Simulation summary

Q: What does DFT (PBEsol) give for the (010) face of orthorhombic YSc2N3 (space group Immm, orthorhombic) (6.9-Å-thick slab) (remark: doubtful: the gap is so narrow that the bands may be crossed or inverted)?
A: The calculated band gap Eg is 0.1 eV.

Q: What does DFT (PBE) give for the (100) face of orthorhombic LiYAlSi2 (space group Imm2, orthorhombic) (4.0-Å-thick slab)?
A: The work function is 3.4 eV.

Q: What does PBE0@PBE give for MgZnO2 (space group R-3m)?
A: The calculated smallest direct gap is 5.255 eV.
Measurements on MgZnO2 (alloy, P63mc) find a band gap of 4.5 eV (film).

Task: estimate the DFT (LDA) result for the (311) face of fcc silver (12.5-Å-thick slab) (remark: doubtful: it includes the strain energy of another functional's geometry).
Answer: surface energy 1.3 J m-2
As measured, Ag (Fm-3m) has a mean surface energy of 1.14 J/m² (crystal-vapor).

Q: What does PBE+D3(BJ) give for an atomically thin sheet of monoclinic TiSnS4 (space group C2/m, monoclinic) (2L)?
A: The cleaving energy is 0.4 J m-2.

Task: estimate the DFT (PBEsol) result for monoclinic Si4C (space group Cm, monoclinic).
Answer: unit-cell edge length a 6.053 Å, unit-cell edge length b 3.495 Å and lattice parameter c 14.99 Å

Task: estimate the revPBE result for the (001) face of B20 cobalt monosilicide (space group P213, cubic) (11.1-Å-thick slab) (remark: doubtful: it includes the strain energy of another functional's geometry).
Answer: surface energy 1.8 J m-2

Q: What does DFT (PBE) give for the (11-20) face of trigonal GaAlSb2 (space group P3m1, trigonal) (6.5-Å-thick slab)?
A: The VBM depth below vacuum is 5.0 eV.

Task: estimate the DFT (PBE) result for the (010) surface of RhCo2 (space group Immm) (5.4 Å film).
Answer: mean nearest-neighbour distance 2.515 Å, slab thickness between the outermost nuclei 3.624 Å and minimum interatomic distance 2.500 Å

Task: estimate the DFT (PBE) result for a neutral As interstitial (As_i) in orthorhombic In2GaP2As (space group Imm2, orthorhombic) (simulation box of 30 atoms).
Answer: maximum site-projected spin moment 0.130 μ_B

Q: What does r2SCAN+D3(BJ) give for triclinic Hf4TiSnS12 (space group P-1, triclinic)?
A: The harmonic mean of the directional hole effective masses is 0.765 m0 and the mixing energy relative to Hf2SnS6 and Hf2TiS6 in the C2/m structure is 12.63 meV per atom.

Q: What does HSE06@PBE give for monoclinic LiAuI4 (space group P21/c, monoclinic)?
A: The calculated smallest direct gap is 1.164 eV.

Q: What does PBEsol+U give for NaLiCu2O2 (space group Immm) (remark: doubtful: it includes the strain energy of another functional's geometry)?
A: The mixing energy relative to LiCuO and NaCuO in the I4/mmm structure is 47.70 meV per atom.

Task: estimate the WC result for trigonal SiC (silicon carbide) (space group P3m1, trigonal).
Answer: calculated widest DOS gap near the Fermi level EF 1.646 eV and calculated energy of the lowest unoccupied state relative to the highest occupied state 1.646 eV
Experiment gives SiC (phase not stated) a band gap of 2.99 eV (indirect).

Q: What does SCAN give for the neutral Zr vacancy (V_Zr) in orthorhombic ZrTa2Si6 (space group C222, orthorhombic) (vs. pure elements, 36 atoms/cell) (remark: doubtful: it includes the strain energy of another functional's geometry)?
A: The E_f is 4.3 eV.

Task: estimate the DFT (r2SCAN) result for MnP-type palladium monogermanide (space group Pnma, orthorhombic).
Answer: D(E) averaged from about 0.4 eV below to about 0.4 eV above EF 0.274 states/eV per atom

Task: estimate the HSE06@PBE result for a neutral N interstitial (N_i) in willemite-II silicon nitride (simulation box of 28 atoms).
Answer: calculated widest DOS gap near the Fermi level EF 2.150 eV, calculated energy of the lowest unoccupied state relative to the highest occupied state 1.477 eV, total spin magnetic moment of the cell 1 μ_B and maximum site-projected spin moment 0.182 μ_B
In the lab, undoped Si3N4 (amorphous) shows a band gap of 5.0 eV (approximate value).

Task: estimate the HSE06@PBE result for the (11-20) surface of AlBN2 (space group P3m1) (12.8 Å film).
Answer: calculated band gap Eg 3.1 eV

Q: What does DFT (PBE) give for wurtzite ZnSe (space group P63mc)?
A: The E_f is -0.7 eV atom⁻¹.
In experiments on ZnSe (F-43m), the formation enthalpy is -159.1 kJ/mol (298 K).

Q: What does DFT (LDA) give for the (110) face of tetragonal BSbO4 (space group I41/amd, tetragonal) (6.7-Å-thick slab)?
A: The calculated smallest direct gap is 1.482 eV.

Task: estimate the DFT (PBEsol) result for the (010) surface of FeAsCl (space group Pmn21) (22.9 Å film) (remark: doubtful).
Answer: VBM depth below vacuum 4.9 eV

Task: estimate the DFT (PBEsol) result for tetragonal CuAl4 (space group I4/m, tetragonal).
Answer: calculated band gap Eg 0.0 eV

Task: estimate the DFT (PBEsol) result for tetragonal ErTaO4 (erbium tantalate) (space group I-4m2, tetragonal).
Answer: D(E) averaged from about 0.2 eV below to about 0.2 eV above EF 1.070 states/eV per atom, spin polarisation of the electronic states near the Fermi level -100 % and maximum site-projected spin moment 2.860 μ_B

Task: estimate the hybrid DFT (HSE06) result for tetragonal AgO4I (space group I-42m, tetragonal) (ε_biaxial = -1%, strain plane (001) in the ordered-cell basis).
Answer: calculated widest DOS gap near the Fermi level EF 1.906 eV and calculated energy of the lowest unoccupied state relative to the highest occupied state 1.755 eV
In the lab, unstrained AgO4I (I41/a) shows an optical gap of 1.69 eV (powder, direct, UV-vis diffuse reflectance).

Task: estimate the WC result for Pb2AlNbO6 (space group P4/mmm).
Answer: calculated widest DOS gap near the Fermi level EF 0.836 eV and calculated energy of the lowest unoccupied state relative to the highest occupied state 0.836 eV

Q: What does HSE06@PBE give for an atomically thin sheet of trigonal ZrMo2O8 (zirconium molybdate) (space group P-3m1, trigonal) (1L)?
A: The calculated band gap Eg is 5.1 eV.

Task: estimate the DFT (PBE) result for the (111) face of cubic Fe (iron) (space group Fm-3m, cubic) (9.8-Å-thick slab) (remark: doubtful).
Answer: D(E) averaged from about 0.2 eV below to about 0.2 eV above EF 1.923 states/eV per atom

Task: estimate the HSE06@PBE result for the (100) surface of Na5Cl3I2 (space group C2/m) (18.4 Å film).
Answer: electron affinity χ 2.8 eV

Task: estimate the r2SCAN+rVV10 result for the (110) face of full-Heusler ZrCo2Sn (8.8-Å-thick slab) (remark: doubtful).
Answer: work function 4.1 eV

Task: estimate the DFT (PBEsol) result for Li substituting for Ni (Li_Ni) in trigonal Co2NiSi6 (space group P-3m1, trigonal) (1 of 4 replaced).
Answer: unit-cell edge length a 3.773 Å, lattice parameter c 9.261 Å, average distance from the dopant site to its 8 nearest neighbors 2.372 Å and volume change per atom 0.668 %

Q: What does DFT (PBEsol) give for the (100) face of monoclinic AgAl6 (space group C2/m, monoclinic) (8.7-Å-thick slab)?
A: The surface energy is 1.2 J m-2.

Q: What does DFT (PBEsol) give for the (0001) face of ilmenite-type lithium niobate (4.7-Å-thick slab)?
A: The electron affinity χ is 2.6 eV.
Measurements on LiNbO3 (R3c) find an electron affinity of 1.5 eV.